First-principles data

In experiments on CaTiF6 (R-3m), the volume is 16.99 Å³/atom (diffraction).
Q: What does HSE06 give for rhombohedral CaTiF6 [R-3]?
A: The atomic volume is 17.6 Å3/atom.

Task: estimate the SevenNet-l3i5 (machine-learned potential) result for rhombohedral ordered Cd0.2Zn0.8S0.4Te0.6 [R3m].
Answer: lowest zone-center optical phonon frequency (negative if imaginary) 27.12 1/cm

Q: What does rVV10 give for monoclinic PtV2S4Se2 [C2/m]?
A: The formation energy per atom is -0.68 eV atom⁻¹.

Q: What does HSE06+D3(BJ) give for 1T-TaSe2 [P-3m1] (+1.6% uniaxial strain along [11-20], other dimensions held)?
A: The lowest zone-center optical phonon frequency (negative if imaginary) is 159.9 1/cm.

Q: What does HISS give for tetragonal MgIrCu2 [P4/mmm]?
A: The calculated band gap Eg is 0.00 eV.

Task: estimate the PBEsol result for tetragonal Tl2MnCl5Br [I4mm].
Answer: formation energy per atom -0.99 eV atom⁻¹

Q: What does rev-vdW-DF2 give for rhombohedral Pb3MgSnTe5 [R3m]?
A: The atomic volume is 33.8 Å3/atom.

Q: What does r2SCAN give for BaPtGe3 [I4mm]?
A: The ρ0λ along c is 22.26 10⁻¹⁶ Ω m².

Task: estimate the r2SCAN result for trigonal Si3C [P-3m1] (uniaxial strain ε = +1% along [11-20]) (remark: without LO-TO splitting).
Answer: ω_max(Γ) 740 1/cm

Q: What does PBEsol give for monoclinic CaBiO2Cl [P21/m]?
A: The formation energy per atom is -2.09 eV atom⁻¹.

Experiment gives MgGa2S4 (C2/c) a volume of 20.81 Å³/atom (diffraction).
Task: estimate the PBEsol+D3(BJ)-ATM result for tetragonal MgGa2S4 [P-42m].
Answer: atomic volume 20.9 Å3/atom

Q: What does PBEsol give for rhombohedral CoGaF6 [R-3]?
A: The θD^el is 434.4 K.

Task: estimate the r2SCAN result for rhombohedral ordered In0.6Al0.4Sb0.4As0.6 [R3m] (remark: without LO-TO splitting).
Answer: ω_max(Γ) 358 1/cm

Q: What does RS-DDH give for orthorhombic SrPb3S4 [Cmmm]?
A: The calculated lowest direct bandgap is 1.233 eV.

Task: estimate the r2SCAN result for chalcopyrite CdSiAs2 [I-42d].
Answer: atomic volume 23.9 Å3/atom

Q: What does PBEsol give for tetragonal Mg2Pd [I4/mmm]?
A: The ρλ figure of merit for basal-plane transport is 9.226 10⁻¹⁶ Ω m² and the ρ0λ along c is 11.30 10⁻¹⁶ Ω m².

Task: estimate the HSE06 result for trigonal Co2AlSi2 [P-3m1].
Answer: atomic volume 11.9 Å3/atom

Task: estimate the PBEsol result for rhombohedral ordered Ga0.4Al0.6N [R3m].
Answer: electron band mass 0.24 m_e

When GeTe (Fm-3m) is measured, the volume is 26.81 Å³/atom (diffraction).
Task: estimate the rev-vdW-DF2 result for orthorhombic GeTe [Cmc21].
Answer: atomic volume 30.7 Å3/atom

Q: What does LDA give for trigonal MgLaCuP2 [P3m1]?
A: The lowest zone-center optical phonon frequency (negative if imaginary) is 104.2 1/cm.

Task: estimate the PBEsol result for Y2B2O4SeS [Cm].
Answer: atomic volume 18.6 Å3/atom

Task: estimate the TM result for trigonal Mo2Sn2PtS10 [P-3m1].
Answer: total magnetic moment per atom 0.02 μB/atom

Task: estimate the PBEsol result for Te2SeSO8 [Cm].
Answer: lowest zone-center optical phonon frequency (negative if imaginary) -60.93 1/cm, average electronic part of the relative permittivity 4.757 and mean long-wavelength refractive index 2.181

Task: estimate the r2SCAN result for V2HfWS8 [Pmm2] (on the lattice of V2TiWS8).
Answer: total magnetic moment per atom 0.14 μB/atom

Q: What does PET-MAD-S 1.6 (machine-learned potential) give for Hf2Si [I4/mcm] (-1% uniaxial strain along [110])?
A: The lowest zone-center optical phonon frequency (negative if imaginary) is 101.9 1/cm.

Task: estimate the PBEsol result for Tl2NaInF6 [I4/m].
Answer: average electronic part of the relative permittivity 3.029, mean long-wavelength refractive index 1.740 and birefringence (ne − no) 0.009

Q: What does PBEsol give for K2SF4Cl2 [I4/m]?
A: The density is 2.208 g/cc, the mean distance to the closest neighbouring atom is 2.133 Å, the lattice parameter a is 6.625 Å, the unit-cell parameter c is 8.813 Å and the mean K-site bond distance (CN = 4) is 2.659 Å.

Q: What does PBEsol give for rhombohedral NaIH6 [R-3m] (remark: doubtful)?
A: The lowest zone-center optical phonon frequency (negative if imaginary) is -59.18 1/cm.

In the lab, Pd2In (Pnma) shows a formation enthalpy of -0.6261 eV/atom (powder, 320 K, liquid-tin solution calorimetry).
Q: What does HSE06 give for rhombohedral Pd2In [R3m]?
A: The formation energy per atom is -0.41 eV atom⁻¹.

Task: estimate the HSE06 result for Sr5S4Se [C2/m].
Answer: calculated lowest direct bandgap 3.624 eV

Task: estimate the r2SCAN result for monoclinic ordered In0.5Ga0.5VO4 [C2/m].
Answer: atomic volume 12.5 Å3/atom

Q: What does PBEsol give for rhombohedral ordered Na0.8K0.2H [R-3m]?
A: The stiffness matrix element C13 is 8.89 GPa, the stiffness matrix element C33 is 48.33 GPa, the stiffness matrix element C44 is 17.35 GPa, the Poisson's ratio (Hill) is 0.187, the polycrystalline longitudinal sound velocity is 5.419 km s⁻¹ and the transverse wave speed cT in a polycrystalline solid is 3.363 km s⁻¹.